Lattice constant a, by material and method

hexagonal WO3 (P6/mmm): calculated: PBEsol 7.403 Å; PBE 7.444 Å; HSE06 7.37 Å; LDA 7.376 Å; r2SCAN 7.381 Å | measured: 7.298 Å (diffraction)
Sc4Rh7Ge6 (Im-3m): calculated: r2SCAN 8.122 Å | measured: 8.126 Å (U4Re7Si6 type)
Mo2Ni3Si (P63/mmc): calculated: PBE 4.744 Å | measured: 4.745 Å
cubic BAs (F-43m): calculated: optB88-vdW 4.812 Å; PBEsol 4.778 Å; vdW-DF-cx 4.783 Å; HSE06 4.771 Å; r2SCAN+rVV10 4.775 Å; r2SCAN 4.786 Å; PBE0 4.771 Å; LDA 4.732 Å | measured: 4.777 Å (cubic, 298 K); 4.77 Å (zincblende)